DFT results

Within r2SCAN, Na$_{3}$O(NO$_{2}$) (space group No. 113) is found to have a magnetization M of 0.00 Bohr magnetons per atom.

YPdAl$_{2}$ (space group No. 63) was studied in r2SCAN, where its magnetization M equals 0.00 Bohr magnetons per atom.

Within VASP (PBEsol with hybrid band edges), SnSe:Na ([Na] = 10^18.7 cm⁻³, growth temperature 425 °C, anion share 1) is found to have a log₁₀ of the hole density in cm⁻³ of 18.88, an acceptor energy level of 0.00163 eV, a decimal logarithm of the compensation charge density in cm⁻³ of 13.14, a solid solubility as log10(atoms/cm³) of 19.86 and a supersaturation in energy terms of -0.312 eV.

NaCl-type rubidium iodide was studied in HSE06, where its calculated band gap E$_{g}$ equals 4.93 eV. Experiment gives it an optical gap of 5.7 eV (lowest absorption peak).

Within r2SCAN+rVV10, FeOF (iron(III) oxyfluoride) (space group No. 59) is found to have a largest site-resolved magnetic moment of 3.83 μ_B, a μ_0M_s of 0.00 T and a magnetic energy difference ΔE = E$_{other}$ − E$_{FM}$ (lowest-energy other order) of -195 meV per magnetic atom. As measured, FeOF (P42/mnm) has an ordered moment of 4.8 μB (for Fe, 4.2 K).

Within HSE06, wurtzite-derived beryllium silicon nitride is found to have a calculated minimum direct energy gap of 6.66 eV, a ρ of 3.26 g/cm3 and an energy above the lowest-energy combination of other phases of -141 meV/atom. Experimentally, it has a density of 3.24 g/cm³ (298 K, X-ray).

Ca$_{2}$NiCu (space group No. 225) was studied in r2SCAN, where its ρ equals 4.05 g/cm3, its energy above the lowest-energy combination of other phases equals 174 meV/atom, its crystal binding energy relative to isolated atoms equals 3.12 eV per atom and its DOS(E$_{F}$) equals 0.61 per eV per atom.

Within r2SCAN+U, Li2Cr3VO8 (space group R-3m) is found to have a calculated minimum direct energy gap of 0.83 eV.

SiO2: α-quartz with 1 Al, 1 C and 3 H added, and 2 Si removed, in charge state −1, structure fe64de was studied in our DFT code (PBEsol), where its energy relative to the starting structure equals 0.26 eV.

Within our DFT code (rVV10), the ZIF built from Mg nodes and linkers having Cl in position 2 and F in positions 4 and 5 is found to have an ε$_{s}$ of 2.07, a ρ of 1.17 g/cm3 and a maximum cavity diameter of 10.3 Å.

Within r2SCAN, HfTiO4 (space group Cmm2) is found to have a V/N of 11.6 Å^3/atom.

t-lanthanum orthovanadate was studied in r2SCAN, where its magnetization M equals 0.00 Bohr magnetons per atom.

Within r2SCAN+rVV10, Cs$_{2}$S (dicesium sulfide) (space group No. 164) is found to have a magnetization M of 0.00 Bohr magnetons per atom.

Within PBE, PtBe (space group No. 123) is found to have an E$_{form}$ of -0.74 eV per atom.

Within r2SCAN+rVV10, TiO(SO4) (space group C2/c) is found to have a ρ of 3.11 g/cm3, an energy above the lowest-energy combination of other phases of 39 meV/atom and a crystal binding energy relative to isolated atoms of 5.41 eV per atom. Measurements on TiO(SO4) (orthorhombic, Pmn21) find a density of 2.96 g/cm³.

Y$_{4}$CuSe$_{3}$ (space group No. 139) was studied in r2SCAN+rVV10, where its ρ equals 5.77 g/cm3, its energy above the lowest-energy combination of other phases equals 50 meV/atom, its crystal binding energy relative to isolated atoms equals 5.28 eV per atom and its DOS(E$_{F}$) equals 0.69 per eV per atom.

Br|Ge4Si2|Br at −3% strain with 20×10¹² electrons per cm² was studied in Quantum ESPRESSO (PBE, charged gate), where its Stark shift of the band gap equals 81 meV and its CET equals 1.43 nm.

Within HSE06, KNa$_{2}$TaTe$_{4}$ (space group No. 121) is found to have a calculated band gap E$_{g}$ of 1.44 eV.

cubic RbSrCl3 was studied in HSE06, where its calculated minimum direct energy gap equals 6.22 eV.

Within our DFT code (PBE), h-BN with C substituting for B at (0,-1), (0,0) and (1,0) and for N at (-1,-2), (0,-1) and (0,-2) is found to have an electron–phonon coupling strength (Huang–Rhys factor S) of 1.80, a Stark difference dipole of 12.2 D and a triplet excitation energy of 1.43 eV.

Within r2SCAN+rVV10, the (001) surface plane of BaTa$_{2}$O$_{6}$ (barium metatantalate) (space group No. 123) is found to have an E$_{vac}$ − E$_{VBM}$ of 8.46 eV.

CaMgSi$_{2}$O$_{6}$ (calcium magnesium disilicate) (space group No. 2) was studied in r2SCAN, where its E$_{form}$ equals -3.17 eV per atom. In the lab, CaMgSi2O6 (diopside, C2/c) shows a formation enthalpy of -3206.2 kJ/mol, or -3.323 eV/atom (298 K).

The (110) surface plane of YScNi$_{2}$ (space group No. 225) (ISPIN = 1) was studied in PBE, where its surface energy equals 1.11 J/m².

Within effective-mass theory with HSE06 parameters and dopant level, in ionisation statistics, germanium-doped GaAs with a dopant concentration of 2×10¹³ cm⁻³ under an applied strain of +0.4% is found to have a freeze-out temperature T$_{f}$ of 38.3 K.

Within r2SCAN, CrVO$_{5}$ (space group No. 8) is found to have a V/N of 12.9 Å^3/atom.

ScAu2 (space group I4/mmm) was studied in r2SCAN+rVV10, where its E$_{form}$ equals -0.87 eV per atom. When ScAu2 (I4/mmm) is measured, the formation enthalpy is -250.2 kJ/mol (high-temperature direct synthesis calorimetry).

Within r2SCAN, against HSE06's band edges, interstitial H in TlAs2O6 (space group P-31m) is found to have an acceptor level of interstitial hydrogen above the valence-band maximum of 2.17 eV.

Cs$_{3}$CdBr$_{4}$Cl (space group No. 140) was studied in a hybrid's calculation of manganese's light (HSE06 ΔSCF on r2SCAN+U's structure, scaled to measurement), where its luminescence energy of divalent manganese equals 2.25 eV.

tetragonal perovskite RbTaO3 (space group P4mm) was studied in r2SCAN, where its E$_{form}$ equals -2.83 eV per atom.

The (10$\bar{1}$1) surface plane of CdSb$_{2}$O$_{6}$ (space group No. 162) was studied in band alignment in G0W0 (on r2SCAN's bands), where its ionization energy (G0W0) equals 9.57 eV and its EA (G0W0, most stable surface) equals 5.47 eV.

Within r2SCAN, the (011) surface plane of CaAu$_{12}$Pb$_{3}$Bi$_{2}$ (space group No. 44) (differently terminated) (remark: perhaps lowered by a distortion) is found to have a surface energy of 0.69 J/m².

Pd-on-Pd(100) growth (substrate temperature 480 K, deposition rate 0.05 ML/s) was studied in PBE hop and exchange barriers with kinetic Monte Carlo, where its atoms exchanged into the seed equals 0.0 %.